Within RPBE, GeS2O6 (P21/c) (remark: doubtful: it includes the strain energy of another functional's geometry) is found to have a ΔH_f of -0.97 eV per atom.

Within RPBE, P substituting for O (P_O) (site 1 of 3) in KLaTi2O6 (Amm2) (8.33% P-doped) is found to have a M_tot per cell of 0.949 Bohr magnetons and a highest spin magnetic moment among all atomic sites of 0.269 Bohr magnetons.

Within PET-OMAD-S (machine-learned potential), Pb2SSe(110) (P4/mmm) (12.0 Å thick layer) is found to have a specific surface energy of 0.20 J/m².

Within HSE06, In2AlAs2Sb(11-20) (P3m1) (4.3 Å thick layer) is found to have an IP of 5.53 eV.

Within PBE, AuCu3-type YSn3 is found to have an average v_F of 7.198 10⁵ m/s.

Within PBE, a 2D slab of 3R-moly disulfide (1-layer slab) is found to have an IP of 5.93 eV. Experimentally, MoS2 (2H monolayer, P63/mmc) has an ionisation energy of 6.02 eV (monolayer, UPS).

Within MACE-MPA-0 (machine-learned potential), the (10-10) surface of CoNi2Si6 (P-3m1) (9.9 Å film) is found to have a specific surface energy of 1.43 J/m².

Within r2SCAN, Bi substituting for Ge (site 3 of 3) in SnSi4C2Ge3 (Cm) (1 in 9) is found to have a lattice parameter along the a axis of 12.28 Å, a lattice parameter b of 3.729 Å, a length of lattice vector c of 9.046 Å, an average nearest-neighbor distance at the 4-coordinate dopant site of 2.612 Å and a relative change in mean atomic volume of 2.544 %.

NbW3 (P4/mmm) was studied in MACE-MPA-0 (machine-learned potential), where its B_0 equals 329 GPa.

Pb substituting for Sn (Pb_Sn) in BaSnF4 (barium tin tetrafluoride) (P4/nmm) (on 1 of 4 sublattice sites) was studied in HSE06@PBE, where its calculated maximum bandgap in the neighbourhood of the Fermi energy equals 4.123 eV and its calculated E_LUMO − E_HOMO equals 4.123 eV.

dhcp copper(10-10) (4.5 Å thick layer) was studied in PBE (remark: doubtful: the k-mesh, or the interpolation on it, may be too coarse), where its D(E) averaged from about 0.2 eV below to about 0.2 eV above E_F equals 0.350 states/eV per atom.

Within LDA, Ga substituting for Si (Ga_Si) in D03 triiron silicide (on 1 of 8 sublattice sites) is found to have a D(E) averaged from about 0.4 eV below to about 0.4 eV above E_F of 1.014 states/eV per atom, a M_tot per cell of 30.78 Bohr magnetons and a highest spin magnetic moment among all atomic sites of 2.299 Bohr magnetons.